First-principles data

Compound	Space group	Case	Method	Remark	Result	experiment
Cl6ISe6W	P-1	neutral V_Se center (site 3 of 3), 28-atom supercell, referenced to the pure elements	rVV10	-	E_form 0.4 eV	-
Zr6C3N2	C2/m	-	SG4	doubtful: it includes the strain energy of another functional's geometry	formation enthalpy -1.3 eV per atom	-
BeHgGeSe4	I-4	-	DFT-HSE06	-	theoretical widest band gap in the vicinity of the Fermi level 1.721 eV; theoretical highest occupied to lowest unoccupied eigenvalue gap 1.721 eV	-
CdPSbSn	I212121	-	HISS	-	theoretical widest band gap in the vicinity of the Fermi level 0.723 eV; theoretical highest occupied to lowest unoccupied eigenvalue gap 0.723 eV	-
Mg2P4SiSn	I-4	Pb_Sn center, 1 of 8 replaced	evGW0@PBEsol	-	theoretical widest band gap in the vicinity of the Fermi level 2.006 eV; theoretical highest occupied to lowest unoccupied eigenvalue gap 2.006 eV	-
CaS2Zn	Pmmn	-	MACE-MPA-0 (machine-learned potential)	-	V/N 20 Å^3/atom	-
alpha-iron disilicide	-	-	PBEsol+DMFT	-	largest persistent d-electron local moment in the paramagnet 0.178 Bohr magnetons; largest instantaneous d-electron local moment 1.573 Bohr magnetons; effective mass enhancement 1.353	-
AgY4Zn	P4/mmm	-	DFT (LDA)	doubtful: it includes the strain energy of another functional's geometry	formation enthalpy -0.2 eV per atom	-
HgSSe2Zn2	Imm2	(010) slab, 6.1 Å slab	HISS	-	theoretical energy gap 2.4 eV	-
Ag2Al7CaSr2	C2/m	neutral V_Al center (site 1 of 3), 36-atom supercell, referenced to the pure elements	SevenNet-0 (machine-learned potential)	-	E_form 1.0 eV	-
magnesium chromate (MgCrO4)	C2/m	P_O center (site 3 of 5), 1 of 32 replaced	DFT-HSE06	-	cell parameter a 10.09 angstrom; b 8.927 angstrom; c 7.106 angstrom; avg. dopant–NN distance 1.602 angstrom; relative change in volume per atom 4.732 %	-
Fe4NbPt5	P4/mmm	(110) slab, 7.7 Å slab	MACE-MPA-0 (machine-learned potential)	-	surface energy γ 2.0 J/m^2	-
Hg2TeO4	P2/c	-	r²SCAN+D3(BJ)	-	formation enthalpy -0.7 eV per atom	-
N7NbTa6	Amm2	neutral V_N center (site 4 of 4), cell size N_atoms = 28	r²SCAN+SOC	-	density of states within about 0.4 eV of the Fermi energy 0.191 states/eV per atom	-
strontium telluride (SrTe)	P63/mmc	(10-10) slab, 11.9 Å slab	sX-LDA	-	theoretical energy gap 2.2 eV	bulk SrTe (Fm-3m): smallest direct gap 3.6 eV (optical spectroscopy)
Ir3Ru	P4/mmm	(110) slab, 3.8 Å slab	DFT (LDA)	doubtful: it includes the strain energy of another functional's geometry	surface energy γ 4.0 J/m^2	-
CoPt2	I4/mmm	(110) surface, 5.7 Å film	DFT-PBEsol	-	density of states within about 0.2 eV of the Fermi energy 1.449 states/eV per atom; spin polarization P close to the Fermi level -34.91 %; largest atomic spin magnetic moment 2.081 Bohr magnetons	-
L12 Fe3Ni	-	(111) slab, 8.0 Å slab	DFT-PBEsol	-	average distance from each atom to its closest neighbor 2.455 angstrom; distance between the top and bottom atomic planes of the slab 6.141 angstrom; shortest interatomic contact 2.447 angstrom	-
Cu5ScSn2	P4/mmm	neutral V_Cu center (13-fold site), 32-atom supercell, referenced to the pure elements	DFT-HSE06	doubtful: it includes the strain energy of another functional's geometry	E_form -0.1 eV	-
Sc2Si3	Fdd2	Zr_Sc center, 1 of 12 replaced	r²SCAN+SOC	doubtful: it includes the strain energy of another functional's geometry	substitution energy E_sub -0.1 eV	-
Bi5InLa2	Cmmm	-	BEEF-vdW	-	density of states within about 0.4 eV of the Fermi energy 0.637 states/eV per atom	-
alpha-magnesium sesquicarbide	-	(001) slab, 7.4 Å slab	SCAN	-	EA 2.4 eV	-
CdPb2Se2Te	Immm	-	r²SCAN+rVV10+SOC	-	density of states within about 0.2 eV of the Fermi energy 0.026 states/eV per atom	-
Mg4SSeTe2	I-4	-	DFT-PBEsol	-	εs 8	-